First-principles data

According to DFT (PBEsol), Cs2CaCd2S4 (space group C2/m) (+2.4% uniaxial strain along [100], other dimensions held) has a static dielectric constant of 13.3.

According to DFT (r2SCAN), SrGa4S7 (space group C2/c) has an electron effective mass of 0.33 electron masses.

According to CAM-B3LYP, Rb2LaBiTe3S (space group Pm) has a highest zone-centre vibration of the computed cell of 220.3 cm⁻¹ and an energy of mixing from Rb2LaBiTe4 and Rb2LaBiS4 in the P2/m structure of -2.123 meV/atom.

At the DFT (PBEsol) level, TiMo2Si2C5 (space group R3m) shows a formation energy of 0.10 eV per atom.

At the HSE06+BSE level, MgY2F8 (space group C2/m) shows a binding energy of the lowest direct exciton of 2.240 eV, an energy of the lowest bright exciton of 7.673 eV and a refractive index at 589 nm with excitons of 1.582.

According to r²SCAN+rVV10, Zr2TiCo6Sn3 (space group Immm) has a volume of 14.7 Å³ per atom.

At the DFT (r2SCAN) level, Ga2AlBP4 (space group Amm2) (-1.5% uniaxial strain along [010]) shows a lattice constant a of 3.701 Å, a lattice constant b of 7.329 Å, a lattice constant c of 10.58 Å, a density of 3.485 g/cm³, a mean distance to the nearest neighbour of 2.173 Å and a shortest distance from Ga to its first shell of neighbours of 2.273 Å.

At the DFT (PBEsol) level, Rb3KSe2 (space group P-4m2) (remark: without LO-TO splitting) shows a highest zone-center phonon of 117 cm⁻¹.

At the DFT (PBEsol) level, AlInGa2S4Se2 (space group P1) shows a lowest optical phonon at the zone centre (negative if imaginary) of 36.78 cm⁻¹.

According to optB88-vdW, 2H-SiC (space group P63mc) (+3.6% shear strain between [11-20] and [1-100]) has a calculated band gap of 2.30 eV. In experiments on unstrained SiC (2H, P63mc), the band gap is 3.33 eV.

According to r²SCAN+rVV10+SOC, ordered Ba0.5Ca0.5F2 (space group I4_1/amd) (remark: doubtful) has a hole mass (harmonic mean over directions) of 3.301 m_e.

At the PET-OMat-S (machine-learned potential) level, TaMn4Os (space group F-43m) (remark: without LO-TO splitting) shows a highest zone-center phonon of 273 cm⁻¹.

At the PET-OMat-S+D3(BJ) (machine-learned potential) level, MgZn2SeTe2 (space group P3m1) (remark: without LO-TO splitting) shows a highest zone-center phonon of 316 cm⁻¹.

According to SCAN, AlB2-type ZrB2 (+1% biaxial strain parallel to (10-10)) has a volume of 10.4 Å³ per atom. In experiments on unstrained ZrB2 (P6/mmm), the volume is 10.18 Å³/atom (diffraction).

According to DFT (PBEsol), BeGeN2 (space group I-42d) (+0.8% biaxial strain parallel to (001)) has an energy relative to the unstrained cell of 1.138 meV/atom and a mean in-plane stress, positive in tension of 2.684 GPa.

At the DFT (r2SCAN) level, AlPO4 (space group Cmmm) shows a density of 4.217 g/cm³, a mean distance to the nearest neighbour of 1.717 Å, a lattice constant a of 5.776 Å, a lattice constant b of 6.195 Å, a lattice constant c of 2.684 Å and a mean distance from the P site to its 6 nearest neighbours of 1.721 Å. In experiments on AlPO4 (berlinite (α-quartz type), P3121), the density is 2.618 g/cm³ (298 K, X-ray diffraction).

According to DFT (PBEsol), ScSe (space group P-6m2) has a volume of 19.9 Å³ per atom. In the lab, ScSe (Fm-3m) shows a volume of 20.09 Å³/atom (diffraction).

According to hybrid DFT (HSE06), In2AlSbAs2 (space group Cm) has a volume of 28.5 Å³ per atom.

At the DFT (r2SCAN) level, ordered MgSe0.75Te0.25 (space group Cm) (-1% [010] uniaxial strain) shows a lattice constant a of 15.85 Å, a lattice constant b of 4.271 Å, a lattice constant c of 7.488 Å, a density of 3.429 g/cm³, a mean distance to the nearest neighbour of 2.600 Å and a shortest distance from Mg to its first shell of neighbours of 2.567 Å.

At the r²SCAN+rVV10 level, In2SnSe (space group I-42d) shows a formation energy of -0.28 eV per atom.

At the DFT (LDA) level, ordered Y2Mg0.5Zn0.5 (space group P4/mmm) shows a density of states within about 0.2 eV of the Fermi level of 1.377 states/eV per atom.

At the HSE06+D3 level, YVS4 (space group P-1) (at 1 GPa) shows a longest distance from V to its first shell of neighbours of 2.152 Å and a change in volume of -5.436 %.

According to DFT (PBEsol), Sr2Li2HfSe5 (space group C2/m) (-1% biaxial strain in the (001) plane) has an energy relative to the unstrained cell of 1.419 meV/atom and a mean in-plane stress, positive in tension of -0.971 GPa.

According to PBE0, CsCl-type KH (space group Pm-3m) (+1.2% biaxial strain in the (001) plane) (remark: without LO-TO splitting) has a highest zone-center phonon of 374 cm⁻¹.

According to BEEF-vdW, ordered PtS1.5Te0.5 (space group P3m1) (-1.5% biaxial strain parallel to (0001)) (remark: doubtful: it relaxed to a cell whose proportions differ from the given one's by over 8%) has a volume of 23.1 Å³ per atom.

At the MACE-MPA-0 (machine-learned potential) level, BaSiO3 (space group Pm-3m) (keeping the SrSiO3 lattice) (remark: without LO-TO splitting) shows a highest zone-center phonon of 568 cm⁻¹.

At the DFT (PBEsol) level, RhNi7 (space group Fm-3m) shows a density of states within about 0.2 eV of the Fermi level of 1.679 states/eV per atom, a spin polarisation near the Fermi level of -63.12 %, a shear modulus (Hill average) of 109.6 GPa, a Young's modulus (Hill average) of 284.2 GPa, an elastic constant C11 of 323.4 GPa and an elastic constant C12 of 186.7 GPa.

At the optB86b-vdW level, PtGe2 (space group Fm-3m) (remark: without LO-TO splitting) shows a highest zone-center phonon of 163 cm⁻¹.

At the r²SCAN+D4 level, Ga2SiS (space group I-42d) (uniaxial ε_[100] = +2%, ε⊥ = 0) shows a static dielectric constant of 14.1.

At the PBEsol+DMFT level, cubic VC (+2.25% [110]/[001] shear strain) shows a largest lasting moment of a d shell in the paramagnet of 0.111 μB, a largest instantaneous moment of a d shell of 1.719 μB and a mass enhancement of the quasiparticles of 1.176.

According to SevenNet-0 (machine-learned potential), Sc4ZrC4 (space group I4/m) has a formation energy of -0.56 eV per atom.

According to SCAN, BaCdO2 (space group R-3m) has a calculated smallest direct gap of 2.675 eV.